Relaxed structures from a DFT study of Cr on Sb's site in Sb2S3 (Pnma)

They can include metastable forms and reference structures, such as a clean host or a free molecule. Learned potentials proposed many of the starting structures, and made any amorphous part.

A periodic cell (CrS72Sb47, charge -3, atomic moments summing to 3.3 μB), relaxed in r2SCAN+rVV10:
120
Lattice="0 11.4668 -11.2231 0 -11.4668 -11.2231 -11.522 0 -11.2231" pbc="T T T"
Sb -9.515 -1.159 -28.093
Sb -11.396 -4.56 -27.209
S -7.735 1.448 -26.973
S -7.644 -2.217 -26.384
S -11.505 -2.26 -26.341
Sb -9.626 2.554 -25.707
S -9.518 -5.141 -25.503
S -9.679 6.302 -25.507
S -9.657 0.549 -24.18
S -5.784 0.531 -24.182
Sb -9.546 -3.12 -23.82
Sb -5.287 -2.56 -23.547
S -7.696 3.454 -23.469
S -7.637 7.166 -22.753
S -7.873 -4.296 -22.545
Sb -3.703 1.182 -22.455
S -11.314 7.126 -22.517
Sb -7.704 1.223 -22.434
Sb -9.682 -6.861 -21.881
Sb -9.682 4.635 -21.667
Sb -5.76 4.598 -21.621
S -9.592 -1.397 -21.39
S -9.593 10.06 -21.376
S -5.73 -1.419 -21.3
S -1.961 -1.411 -21.274
S -9.804 -9.222 -20.931
S -1.742 2.267 -20.947
S -9.617 2.321 -20.667
S -5.778 2.321 -20.674
Sb -7.776 -2.637 -20.186
Sb -11.409 8.868 -20.098
Sb -7.634 8.939 -20.075
S -3.828 5.203 -19.964
S -7.743 -6.304 -19.919
S -3.887 -6.262 -19.87
S -7.675 5.248 -19.896
Sb -3.822 -2.612 -19.82
S -11.487 -0.456 -18.65
S -7.656 -0.525 -18.633
S -3.849 -0.483 -18.574
S -0.029 -0.497 -18.621
S -7.697 10.998 -18.646
Sb -7.699 3.179 -18.462
Sb -3.841 3.204 -18.457
Sb -0.016 3.238 -18.455
Sb -7.723 -8.286 -18.388
Sb -11.521 3.177 -18.399
S -9.607 -3.418 -17.878
S -1.94 -3.41 -17.872
S -9.604 8.068 -17.903
S -5.783 8.094 -17.937
S -5.753 -3.426 -17.842
S -9.648 -7.149 -17.156
S -5.742 4.223 -17.171
S -1.912 4.309 -17.191
S -5.813 -7.242 -17.124
S -1.935 -7.206 -17.13
S -9.604 4.275 -17.136
Sb -9.673 -1.165 -16.875
Sb -5.859 -1.15 -16.863
Sb -1.836 -1.151 -16.846
Sb -5.72 10.306 -16.848
Sb -7.822 -4.539 -16.04
Sb -3.853 -4.539 -16.046
Sb -7.527 6.92 -15.977
Sb -3.844 6.803 -15.916
S -3.829 1.468 -15.788
S -0.025 1.466 -15.778
S -3.832 -10.056 -15.706
S -7.709 1.419 -15.713
S -3.829 9.217 -15.257
S -7.706 -2.265 -15.119
S -3.846 -2.297 -15.062
Sb -5.783 -8.936 -14.483
Sb -1.914 -8.921 -14.487
Sb -9.634 2.543 -14.463
Sb -5.774 2.54 -14.505
Sb -1.943 2.573 -14.522
S -5.796 -5.201 -14.338
S -1.887 -5.171 -14.324
S -5.713 6.34 -14.297
S -1.984 6.35 -14.271
S -5.772 0.527 -12.995
S -1.933 0.564 -12.974
S -1.746 -10.862 -12.83
Sb -5.767 -3.177 -12.818
Sb -1.937 -3.127 -12.819
S -9.799 0.596 -12.845
Sb -9.648 -3.175 -12.583
S -0.009 -7.673 -12.403
S -3.852 -8.032 -12.264
Sb -2.351 8.881 -12.299
S -7.696 3.439 -12.232
S -3.864 3.457 -12.198
S -0.038 3.488 -12.168
S -3.838 -4.267 -11.581
S -0.042 -4.197 -11.51
S -3.838 7.115 -11.366
Cr -0.008 -9.979 -11.322
Sb -3.951 1.172 -11.256
Sb -7.902 1.177 -11.198
Sb -0.045 1.203 -11.201
Sb -1.846 -6.884 -10.681
Sb -5.849 4.577 -10.388
Sb -1.98 4.566 -10.449
S -5.762 -1.432 -10.186
S -1.924 -1.417 -10.172
S -5.804 2.302 -9.438
S -1.957 2.322 -9.428
Sb -3.843 -2.506 -8.869
S -0.022 -6.249 -8.801
Sb -0.06 -2.524 -8.841
S -0.018 5.216 -8.673
S -3.843 -0.464 -7.432
Sb -3.857 3.156 -7.193
S -1.883 -3.371 -6.738
Sb -1.94 -1.166 -5.635
Sb -0.153 -4.543 -4.719
S -0.001 1.438 -4.524
S -0.042 -2.209 -3.919

A periodic cell (CrS36Sb23, charge +2, atomic moments summing to 1.2 μB), relaxed in r2SCAN+rVV10 with forces of up to 0.10 eV/Å left:
60
Lattice="0 0 -11.2231 0 -11.4668 0 -11.522 0 0" pbc="T T T"
Sb -5.908 -7.022 -10.607
Sb -2.083 -6.859 -10.504
Sb -9.751 -6.863 -10.418
S -5.712 -1.461 -10.206
S -9.546 -1.407 -10.196
S -1.872 -1.407 -10.176
S -9.946 -9.28 -9.798
S -1.772 -9.237 -9.793
S -5.859 -9.197 -9.457
Sb -7.628 -2.55 -8.958
Sb -11.465 -2.535 -8.965
Sb -3.78 -2.556 -8.945
S -7.906 -6.326 -8.768
S -3.819 -6.331 -8.739
S -0.099 -6.252 -8.719
S -7.626 -0.554 -7.393
S -3.792 -0.557 -7.379
S -11.45 -0.548 -7.37
Sb -3.927 -8.386 -7.261
Sb -7.776 -8.378 -7.247
Sb -0.069 -8.306 -7.164
S -9.517 -3.507 -6.601
S -5.704 -3.486 -6.61
S -1.859 -3.492 -6.625
S -5.848 -7.265 -6.098
S -1.99 -7.259 -5.884
S -9.673 -7.231 -5.891
Sb -9.531 -1.232 -5.67
Sb -5.688 -1.221 -5.643
Sb -1.85 -1.238 -5.648
Sb -7.606 -4.586 -4.86
Sb -3.746 -4.58 -4.862
Sb -11.437 -4.576 -4.842
S -3.892 -10.06 -4.554
S -0.083 -10.063 -4.62
S -7.809 -10.055 -4.53
S -11.465 -2.303 -3.86
S -3.8 -2.311 -3.877
S -7.579 -2.345 -3.826
Sb -9.723 -8.913 -3.389
Sb -1.977 -8.946 -3.406
Sb -5.854 -9.013 -3.206
S -5.678 -5.301 -3.107
S -9.548 -5.212 -3.096
S -1.853 -5.195 -3.097
S -5.825 -11.013 -1.768
S -9.941 -10.788 -1.622
S -1.785 -10.801 -1.623
Sb -5.693 -3.296 -1.614
Sb -9.528 -3.172 -1.621
Sb -1.851 -3.174 -1.584
S -0.117 -7.856 -1.28
S -7.736 -8.039 -1.039
S -3.962 -8.034 -1.024
Cr -0.118 -9.782 -0.252
S -7.629 -4.301 -0.317
S -3.705 -4.339 -0.292
S -11.44 -4.224 -0.308
Sb -7.913 -10.331 -0.038
Sb -3.833 -10.339 -0.042

A periodic cell (CrS36Sb23, charge +3), relaxed in HSE06 with forces of up to 0.11 eV/Å left:
60
Lattice="0 0 -11.2231 0 -11.4668 0 -11.522 0 0" pbc="T T T"
Sb -3.447 -10.297 -11.167
Sb -5.552 -6.985 -10.643
Sb -9.34 -6.741 -10.45
Sb -1.757 -6.858 -10.296
S -5.958 -1.391 -10.178
S -2.079 -1.432 -10.154
S -9.719 -1.423 -10.111
S -9.822 -9.217 -9.904
S -1.438 -9.302 -9.837
S -5.814 -9.221 -9.543
Sb -7.811 -2.51 -8.887
Sb -4.003 -2.46 -8.911
Sb -0.114 -2.504 -8.91
S -3.66 -6.512 -8.707
S -7.708 -6.324 -8.663
S -11.441 -6.315 -8.612
Sb -7.61 -8.403 -7.256
S -7.767 -0.569 -7.291
S -3.959 -0.551 -7.312
S -0.125 -0.575 -7.303
Sb -11.481 -8.368 -7.153
Sb -3.766 -8.49 -7.1
S -9.695 -3.476 -6.585
S -2.064 -3.49 -6.57
S -5.834 -3.479 -6.537
S -5.699 -7.333 -6.068
S -1.884 -7.355 -5.855
S -9.567 -7.31 -5.828
Sb -9.7 -1.257 -5.595
Sb -2.016 -1.253 -5.628
Sb -5.884 -1.246 -5.573
Sb -3.923 -4.562 -4.837
Sb -0.085 -4.565 -4.799
Sb -7.773 -4.55 -4.847
S -11.489 -10.092 -4.573
S -7.639 -10.02 -4.523
S -3.763 -10.074 -4.408
S -3.973 -2.38 -3.761
S -7.765 -2.336 -3.844
S -0.104 -2.33 -3.844
Sb -9.57 -8.819 -3.612
Sb -1.829 -8.911 -3.376
Sb -5.706 -8.946 -3.165
S -5.872 -5.307 -3.105
S -9.686 -5.184 -3.094
S -1.977 -5.233 -3.084
S -5.752 -10.924 -1.684
Sb -5.821 -3.351 -1.605
Sb -1.997 -3.252 -1.571
S -9.879 -10.655 -1.517
S -1.476 -10.685 -1.494
Sb -9.683 -3.232 -1.514
S -11.285 -7.831 -1.301
S -3.772 -8.031 -0.959
S -7.566 -7.899 -1.008
Cr -11.231 -9.587 -0.346
S -3.901 -4.338 -0.281
S -0.066 -4.272 -0.253
S -7.831 -4.377 -0.227
Sb -7.496 -10.16 -0.021

A periodic cell (CrS36Sb23, charge +3), relaxed in HSE06:
60
Lattice="0 0 -11.2231 0 -11.4668 0 -11.522 0 0" pbc="T T T"
Sb -3.5 -10.335 -11.188
Sb -5.539 -6.983 -10.56
Sb -9.434 -6.83 -10.486
Sb -1.702 -6.979 -10.427
S -2.063 -1.454 -10.128
S -9.752 -1.368 -10.134
S -5.902 -1.397 -10.132
S -1.497 -9.352 -9.759
S -9.639 -9.248 -9.808
S -5.781 -9.215 -9.521
Sb -7.814 -2.461 -8.901
Sb -3.987 -2.52 -8.891
Sb -0.111 -2.499 -8.906
S -3.603 -6.483 -8.791
S -11.418 -6.361 -8.701
S -7.679 -6.311 -8.749
S -3.951 -0.558 -7.335
S -0.121 -0.557 -7.316
S -7.792 -0.525 -7.313
Sb -7.634 -8.286 -7.226
Sb -3.732 -8.416 -7.112
Sb -11.421 -8.315 -7.057
S -9.71 -3.451 -6.586
S -2.039 -3.461 -6.603
S -5.877 -3.432 -6.598
S -5.657 -7.264 -6.052
S -1.86 -7.263 -5.896
S -9.548 -7.213 -5.832
Sb -9.731 -1.227 -5.592
Sb -5.891 -1.197 -5.613
Sb -2.048 -1.221 -5.635
Sb -7.798 -4.534 -4.826
Sb -3.938 -4.528 -4.836
Sb -0.091 -4.547 -4.819
S -11.465 -10.018 -4.505
S -7.66 -9.988 -4.492
S -3.781 -10.114 -4.444
S -7.776 -2.306 -3.826
S -3.953 -2.313 -3.825
S -0.108 -2.313 -3.828
Sb -9.602 -8.99 -3.218
Sb -5.702 -8.989 -3.232
Sb -1.858 -8.939 -3.229
S -9.699 -5.175 -3.097
S -5.874 -5.225 -3.105
S -2.019 -5.208 -3.105
S -5.749 -10.944 -1.691
S -9.63 -10.867 -1.552
S -1.584 -10.85 -1.579
Sb -5.861 -3.265 -1.581
Sb -9.703 -3.195 -1.565
Sb -2.024 -3.239 -1.575
S -11.316 -7.965 -1.294
S -7.582 -7.899 -1.098
S -3.748 -8.07 -0.952
S -7.803 -4.285 -0.296
S -3.933 -4.329 -0.309
S -0.088 -4.264 -0.3
Cr -11.296 -9.921 -0.184
Sb -7.549 -10.089 -0.068

A periodic cell (CrS36Sb23, charge +2, net moment 1 μB), relaxed in HSE06 with forces of up to 0.19 eV/Å left:
60
Lattice="0 0 -11.2231 0 -11.4668 0 -11.522 0 0" pbc="T T T"
Sb -3.759 -10.297 -11.216
Sb -5.777 -7.028 -10.611
Sb -1.937 -6.846 -10.475
Sb -9.658 -6.915 -10.449
S -9.596 -1.403 -10.141
S -5.757 -1.446 -10.146
S -1.919 -1.412 -10.13
S -9.863 -9.263 -9.76
S -1.713 -9.207 -9.773
S -5.772 -9.167 -9.462
Sb -11.515 -2.502 -8.919
Sb -7.681 -2.509 -8.904
Sb -3.837 -2.509 -8.89
S -7.84 -6.337 -8.806
S -3.739 -6.332 -8.748
S -0.019 -6.279 -8.745
S -7.673 -0.55 -7.342
S -11.51 -0.545 -7.326
S -3.831 -0.544 -7.331
Sb -7.717 -8.308 -7.238
Sb -3.848 -8.302 -7.232
Sb -0.007 -8.258 -7.121
S -9.577 -3.453 -6.571
S -1.915 -3.455 -6.581
S -5.749 -3.44 -6.581
S -5.789 -7.229 -6.077
S -9.604 -7.188 -5.935
S -1.92 -7.226 -5.862
Sb -9.582 -1.208 -5.626
Sb -5.757 -1.208 -5.606
Sb -1.906 -1.22 -5.621
Sb -11.506 -4.541 -4.831
Sb -7.678 -4.546 -4.844
Sb -3.813 -4.545 -4.836
S -7.708 -10.042 -4.512
S -3.793 -10.011 -4.478
S -0.001 -10.012 -4.543
S -11.51 -2.296 -3.839
S -7.643 -2.317 -3.831
S -3.856 -2.309 -3.838
Sb -1.863 -8.974 -3.269
Sb -9.607 -8.923 -3.287
Sb -5.774 -9.025 -3.199
S -9.595 -5.18 -3.107
S -5.748 -5.25 -3.108
S -1.907 -5.17 -3.1
S -5.777 -10.976 -1.717
S -9.816 -10.784 -1.601
S -1.726 -10.819 -1.575
Sb -5.75 -3.295 -1.589
Sb -9.586 -3.199 -1.6
Sb -1.911 -3.193 -1.582
S -0.065 -7.844 -1.264
S -7.661 -8.046 -0.99
S -3.89 -8.045 -1.006
S -7.689 -4.297 -0.319
S -3.792 -4.309 -0.315
S -11.502 -4.215 -0.313
Cr -0.028 -9.832 -0.188
Sb -7.794 -10.318 -0.013

A periodic cell (CrS36Sb23, charge +1, net moment 2 μB), relaxed in HSE06:
60
Lattice="0 0 -11.2231 0 -11.4668 0 -11.522 0 0" pbc="T T T"
Sb -3.742 -10.287 -11.216
Sb -1.913 -6.88 -10.57
Sb -9.609 -6.964 -10.506
Sb -5.752 -6.98 -10.473
S -5.792 -1.455 -10.154
S -9.627 -1.413 -10.143
S -1.954 -1.433 -10.146
S -9.818 -9.278 -9.71
S -1.706 -9.204 -9.734
S -5.767 -9.194 -9.468
Sb -7.709 -2.511 -8.904
Sb -3.868 -2.522 -8.897
Sb -0.024 -2.501 -8.906
S -7.771 -6.357 -8.769
S -3.798 -6.354 -8.752
S -11.486 -6.285 -8.789
S -3.857 -0.555 -7.35
S -7.69 -0.556 -7.343
S -0.015 -0.548 -7.338
Sb -7.705 -8.337 -7.202
Sb -3.834 -8.316 -7.217
Sb -11.511 -8.244 -7.189
S -9.608 -3.436 -6.582
S -5.759 -3.439 -6.591
S -1.931 -3.443 -6.587
S -5.777 -7.271 -6.011
S -9.589 -7.198 -5.944
S -1.917 -7.195 -5.948
Sb -9.614 -1.194 -5.618
Sb -5.776 -1.204 -5.618
Sb -1.94 -1.198 -5.629
Sb -11.513 -4.538 -4.841
Sb -7.683 -4.542 -4.848
Sb -3.825 -4.544 -4.841
S -7.702 -10.057 -4.499
S -3.779 -10.033 -4.467
S 0 -10.018 -4.55
S -7.674 -2.306 -3.872
S -3.86 -2.313 -3.856
S -0.009 -2.3 -3.864
Sb -1.864 -8.964 -3.265
Sb -9.607 -8.938 -3.291
Sb -5.765 -9.003 -3.228
S -9.597 -5.161 -3.115
S -5.761 -5.22 -3.121
S -1.913 -5.17 -3.106
S -5.759 -10.95 -1.721
S -9.819 -10.791 -1.595
S -1.691 -10.797 -1.563
Sb -5.763 -3.256 -1.592
Sb -9.591 -3.179 -1.59
Sb -1.916 -3.188 -1.585
S -11.493 -7.82 -1.112
S -7.685 -8.042 -0.988
S -3.845 -8.035 -0.997
S -7.705 -4.303 -0.321
S -3.821 -4.281 -0.323
S -11.495 -4.228 -0.319
Cr -11.513 -9.86 -0.122
Sb -7.769 -10.317 -0.023

A periodic cell (CrS36Sb23, net moment 3 μB), relaxed in HSE06:
60
Lattice="0 0 -11.2231 0 -11.4668 0 -11.522 0 0" pbc="T T T"
Sb -9.627 -6.905 -10.584
Sb -1.875 -6.912 -10.578
Sb -5.748 -6.97 -10.451
S -5.79 -1.462 -10.137
S -9.637 -1.425 -10.143
S -1.95 -1.445 -10.137
S -9.796 -9.227 -9.731
S -1.706 -9.23 -9.726
S -5.765 -9.188 -9.449
Sb -7.713 -2.524 -8.901
Sb -3.868 -2.538 -8.891
Sb -0.025 -2.518 -8.898
S -11.51 -6.291 -8.797
S -7.723 -6.326 -8.762
S -3.789 -6.344 -8.756
S -7.702 -0.556 -7.354
S -3.856 -0.562 -7.354
S -0.015 -0.556 -7.344
Sb -7.674 -8.276 -7.236
Sb -3.82 -8.291 -7.218
Sb -11.502 -8.223 -7.183
S -9.608 -3.44 -6.58
S -5.771 -3.436 -6.602
S -1.925 -3.441 -6.586
S -5.743 -7.273 -5.981
S -9.587 -7.175 -5.94
S -1.899 -7.18 -5.947
Sb -9.621 -1.189 -5.623
Sb -5.783 -1.199 -5.624
Sb -1.947 -1.192 -5.623
Sb -11.518 -4.537 -4.844
Sb -7.685 -4.545 -4.845
Sb -3.831 -4.547 -4.84
S -7.726 -10.075 -4.485
S -3.804 -10.083 -4.491
S -0.011 -10.012 -4.54
S -7.679 -2.305 -3.877
S -3.859 -2.302 -3.883
S -0.009 -2.299 -3.863
Sb -9.625 -8.953 -3.267
Sb -1.919 -8.957 -3.272
Sb -5.77 -9.045 -3.224
S -9.594 -5.159 -3.107
S -5.757 -5.197 -3.113
S -1.923 -5.16 -3.106
S -5.75 -10.986 -1.714
S -9.819 -10.815 -1.581
S -1.706 -10.815 -1.571
Sb -9.581 -3.172 -1.588
Sb -5.749 -3.22 -1.58
Sb -1.917 -3.176 -1.581
S -11.516 -7.853 -1.098
S -7.663 -8.066 -1.005
S -3.851 -8.063 -0.993
S -7.676 -4.27 -0.321
S -3.819 -4.274 -0.318
S -11.506 -4.225 -0.328
Cr -11.516 -9.896 -0.107
Sb -7.782 -10.301 -0.008
Sb -3.738 -10.303 -0.007

A periodic cell (CrS36Sb23, charge -1, net moment 4 μB), relaxed in HSE06:
60
Lattice="0 0 -11.2231 0 -11.4668 0 -11.522 0 0" pbc="T T T"
Sb -9.679 -6.946 -10.699
Sb -1.824 -6.942 -10.683
Sb -5.746 -6.93 -10.346
S -5.793 -1.478 -10.119
S -1.972 -1.454 -10.119
S -9.614 -1.44 -10.123
S -9.75 -9.208 -9.704
S -1.75 -9.205 -9.702
S -5.759 -9.176 -9.423
Sb -7.712 -2.553 -8.888
Sb -3.871 -2.562 -8.883
Sb -0.027 -2.522 -8.902
S -11.508 -6.281 -8.846
S -7.67 -6.276 -8.731
S -3.824 -6.296 -8.73
S -7.702 -0.57 -7.351
S -3.861 -0.577 -7.35
S -0.018 -0.555 -7.347
Sb -11.498 -8.186 -7.23
Sb -7.656 -8.232 -7.243
Sb -3.824 -8.249 -7.227
S -9.617 -3.442 -6.572
S -5.774 -3.436 -6.582
S -1.923 -3.442 -6.576
S -9.595 -7.153 -5.956
S -1.883 -7.16 -5.961
S -5.733 -7.28 -5.922
Sb -9.626 -1.184 -5.622
Sb -5.791 -1.19 -5.612
Sb -1.953 -1.184 -5.623
Sb -7.691 -4.548 -4.842
Sb -3.836 -4.547 -4.841
Sb 0 -4.547 -4.83
S -7.723 -10.08 -4.504
S -3.803 -10.091 -4.507
S -0.007 -10.055 -4.535
S -7.686 -2.301 -3.88
S -3.858 -2.298 -3.883
S -0.01 -2.299 -3.858
Sb -5.768 -9.072 -3.224
Sb -9.625 -9.018 -3.232
Sb -1.914 -9.028 -3.236
S -5.762 -5.178 -3.107
S -9.591 -5.149 -3.096
S -1.933 -5.147 -3.096
S -5.751 -11.006 -1.717
S -9.766 -10.904 -1.603
S -1.757 -10.908 -1.597
Sb -9.577 -3.15 -1.588
Sb -5.754 -3.198 -1.575
Sb -1.927 -3.151 -1.584
S -11.508 -7.66 -1.174
S -7.676 -8.086 -1.035
S -3.834 -8.084 -1.023
S -7.672 -4.259 -0.326
S -3.829 -4.259 -0.325
S -11.509 -4.163 -0.31
Cr -11.519 -9.998 -0.076
Sb -7.805 -10.304 -0.011
Sb -3.714 -10.306 -0.009

A periodic cell (CrS36Sb23, charge -2, net moment 1 μB), relaxed in HSE06:
60
Lattice="0 0 -11.2231 0 -11.4668 0 -11.522 0 0" pbc="T T T"
S -10.553 -0.762 -10.834
Sb -1.735 -7 -10.682
Sb -9.523 -6.918 -10.61
Sb -5.609 -7.035 -10.508
S -2.342 -1.451 -10.216
S -6.084 -1.52 -10.046
S -1.582 -9.337 -9.8
S -9.693 -9.23 -9.783
S -5.698 -9.235 -9.471
Sb -4.093 -2.592 -9.005
Sb -11.047 -2.286 -9.044
S -7.647 -6.36 -8.821
S -3.671 -6.425 -8.812
S -11.44 -6.329 -8.85
Sb -7.962 -2.751 -8.676
Sb -7.588 -8.312 -7.297
S -7.795 -0.691 -7.264
S -3.938 -0.659 -7.292
S -11.422 -0.543 -7.25
Sb -3.737 -8.323 -7.243
Sb -11.425 -8.237 -7.211
S -1.954 -3.538 -6.475
S -5.805 -3.536 -6.386
S -9.626 -3.491 -6.348
S -5.66 -7.278 -6.046
S -1.828 -7.175 -5.987
S -9.509 -7.15 -6.033
Sb -2.008 -1.28 -5.621
Sb -5.791 -1.264 -5.537
Sb -9.646 -1.182 -5.504
Sb -7.758 -4.574 -4.705
Sb -3.893 -4.564 -4.687
Sb -0.17 -4.567 -4.675
S -7.654 -9.978 -4.586
S -11.44 -9.91 -4.568
S -3.718 -10.077 -4.501
S -3.868 -2.281 -3.783
S -7.684 -2.364 -3.675
S -0.08 -2.316 -3.732
Sb -9.518 -8.803 -3.359
Sb -5.684 -9.064 -3.241
Sb -1.837 -8.933 -3.246
S -9.67 -5.207 -2.982
S -5.765 -5.204 -2.941
S -1.995 -5.14 -2.922
S -5.728 -11.035 -1.793
S -9.651 -10.728 -1.801
S -1.604 -10.869 -1.65
Sb -9.695 -3.15 -1.606
Sb -5.84 -3.195 -1.453
Sb -1.984 -3.071 -1.313
S -11.433 -7.936 -1.144
S -7.553 -8.063 -1.045
S -3.759 -8.096 -1.046
Cr -11.344 -10.061 -0.169
S -3.888 -4.315 -0.197
S -7.78 -4.219 -0.239
S -0.006 -4.211 -0.213
Sb -7.708 -10.339 -0.114
Sb -3.545 -10.391 -0.019

A periodic cell (CrS36Sb23, charge -3, net moment 4 μB), relaxed in HSE06:
60
Lattice="0 0 -11.2231 0 -11.4668 0 -11.522 0 0" pbc="T T T"
Sb -7.969 -10.541 -11.117
Sb -9.559 -7.036 -10.803
Sb -1.75 -6.941 -10.549
Sb -5.737 -6.966 -10.287
S -5.851 -1.455 -10.281
S -9.459 -1.262 -10.26
S -1.902 -1.346 -10.203
S -9.775 -9.262 -9.689
S -1.752 -9.228 -9.644
S -5.745 -9.196 -9.323
Sb -0.451 -3.16 -9.345
Sb -3.359 -3.132 -9.348
Sb -7.699 -2.493 -9.151
S -11.49 -6.316 -8.784
S -7.656 -6.293 -8.691
S -3.815 -6.333 -8.667
S -7.653 -0.556 -7.358
S -3.805 -0.596 -7.309
S -0.004 -0.546 -7.341
Sb -7.661 -8.226 -7.188
Sb -3.826 -8.308 -7.147
Sb -11.514 -8.21 -7.125
S -9.599 -3.448 -6.452
S -5.76 -3.453 -6.429
S -1.865 -3.42 -6.401
S -5.731 -7.285 -5.881
S -9.598 -7.121 -5.917
S -1.888 -7.148 -5.903
Sb -9.646 -1.097 -5.785
Sb -5.659 -1.141 -5.7
Sb -1.894 -1.04 -5.732
Sb -11.466 -4.475 -4.875
Sb -3.869 -4.515 -4.762
Sb -7.626 -4.532 -4.66
S -3.791 -9.982 -4.458
S -0.004 -9.964 -4.465
S -7.726 -10.026 -4.426
S -11.493 -2.326 -3.678
S -7.667 -2.321 -3.655
S -3.828 -2.3 -3.737
Sb -1.912 -8.957 -3.169
Sb -9.588 -8.943 -3.163
Sb -5.758 -9.01 -3.137
S -1.926 -5.166 -3.052
S -9.564 -5.174 -2.975
S -5.711 -5.165 -2.973
Sb -1.862 -3.047 -1.875
S -5.724 -11 -1.721
S -9.816 -10.905 -1.603
S -1.79 -10.888 -1.584
Sb -9.47 -3.082 -1.644
Sb -5.767 -3.062 -1.434
S -11.493 -7.694 -1.113
S -7.702 -8.13 -0.994
S -3.856 -8.096 -0.99
S -0.016 -4.231 -0.37
S -7.654 -4.25 -0.264
S -3.778 -4.298 -0.319
Sb -3.811 -10.326 -0.01
Cr -0.043 -10.049 -0.031

A periodic cell (CrS36Sb23, charge -2, net moment 3 μB), relaxed in HSE06:
60
Lattice="0 0 -11.2231 0 -11.4668 0 -11.522 0 0" pbc="T T T"
Sb -9.691 -6.963 -10.716
Sb -1.831 -6.968 -10.711
Sb -5.748 -6.926 -10.325
S -5.779 -1.471 -10.11
S -9.613 -1.432 -10.125
S -1.961 -1.448 -10.113
S -9.771 -9.229 -9.718
S -1.741 -9.226 -9.73
S -5.765 -9.181 -9.43
S -11.509 -6.297 -8.857
Sb -3.864 -2.563 -8.893
Sb -7.716 -2.547 -8.899
Sb -0.021 -2.521 -8.911
S -7.662 -6.287 -8.724
S -3.811 -6.315 -8.731
S -0.016 -0.565 -7.353
S -7.706 -0.579 -7.35
S -3.851 -0.582 -7.348
Sb -11.492 -8.168 -7.188
Sb -7.65 -8.221 -7.188
Sb -3.797 -8.237 -7.166
S -9.621 -3.461 -6.557
S -1.914 -3.453 -6.567
S -5.776 -3.447 -6.577
S -5.736 -7.259 -5.909
S -9.616 -7.134 -5.933
S -1.898 -7.137 -5.934
Sb -9.617 -1.192 -5.619
Sb -5.775 -1.198 -5.603
Sb -1.948 -1.188 -5.625
Sb -7.695 -4.555 -4.843
Sb -3.845 -4.549 -4.832
Sb -0.006 -4.549 -4.819
S -11.518 -10.062 -4.55
S -7.73 -10.079 -4.521
S -3.791 -10.092 -4.522
S -7.681 -2.296 -3.884
S -3.856 -2.281 -3.887
S -0.001 -2.296 -3.838
Sb -5.793 -9.059 -3.268
Sb -9.648 -9.01 -3.262
Sb -1.928 -9.029 -3.257
S -9.582 -5.153 -3.086
S -5.752 -5.172 -3.096
S -1.943 -5.137 -3.08
S -5.755 -10.991 -1.737
S -9.768 -10.903 -1.618
S -1.766 -10.914 -1.61
Sb -5.744 -3.198 -1.555
Sb -9.57 -3.148 -1.59
Sb -1.923 -3.138 -1.575
S -11.502 -7.66 -1.178
S -7.675 -8.083 -1.049
S -3.828 -8.084 -1.047
S -7.672 -4.257 -0.324
S -3.83 -4.251 -0.312
S -11.512 -4.16 -0.317
Cr -0.001 -10.016 -0.098
Sb -7.81 -10.291 -0.017
Sb -3.735 -10.299 -0.016

A periodic cell (CrS36Sb23, charge +3), relaxed in DD-RSH-CAM with forces of up to 0.10 eV/Å left:
60
Lattice="0 0 -11.2231 0 -11.4668 0 -11.522 0 0" pbc="T T T"
Sb -3.455 -10.296 -11.2
Sb -5.577 -6.977 -10.581
Sb -1.768 -6.9 -10.373
Sb -9.39 -6.797 -10.435
S -9.708 -1.433 -10.11
S -2.074 -1.444 -10.149
S -5.985 -1.349 -10.149
S -9.689 -9.254 -9.823
S -1.454 -9.329 -9.811
S -5.807 -9.209 -9.515
Sb -7.811 -2.518 -8.874
Sb -0.109 -2.501 -8.888
Sb -4.005 -2.41 -8.891
S -3.643 -6.477 -8.729
S -11.432 -6.353 -8.656
S -7.679 -6.308 -8.685
Sb -7.603 -8.367 -7.25
S -7.784 -0.574 -7.296
S -0.118 -0.558 -7.311
S -3.964 -0.513 -7.311
Sb -11.434 -8.357 -7.117
Sb -3.747 -8.445 -7.113
S -9.708 -3.467 -6.61
S -5.842 -3.473 -6.567
S -2.073 -3.463 -6.628
S -5.674 -7.311 -6.038
S -1.845 -7.33 -5.859
S -9.543 -7.292 -5.826
Sb -9.715 -1.237 -5.606
Sb -5.896 -1.239 -5.565
Sb -2.027 -1.232 -5.622
Sb -3.934 -4.564 -4.858
Sb -7.79 -4.559 -4.848
Sb -0.099 -4.566 -4.792
S -7.636 -10.05 -4.553
S -11.462 -10.099 -4.532
S -3.775 -10.099 -4.437
S -7.77 -2.334 -3.857
S -0.12 -2.319 -3.861
S -3.955 -2.367 -3.811
Sb -9.544 -8.884 -3.49
Sb -1.832 -8.938 -3.327
Sb -5.722 -8.989 -3.222
S -5.877 -5.276 -3.12
S -9.704 -5.176 -3.097
S -1.982 -5.228 -3.086
S -5.805 -10.942 -1.694
Sb -5.828 -3.317 -1.595
Sb -2.004 -3.239 -1.572
S -1.503 -10.765 -1.545
S -9.717 -10.736 -1.482
Sb -9.686 -3.201 -1.52
S -11.349 -7.861 -1.248
S -3.757 -8.041 -0.967
S -7.568 -7.875 -1.026
Cr -11.285 -9.67 -0.283
S -7.806 -4.341 -0.274
S -3.905 -4.333 -0.282
S -0.069 -4.258 -0.251
Sb -7.579 -10.111 -0.064
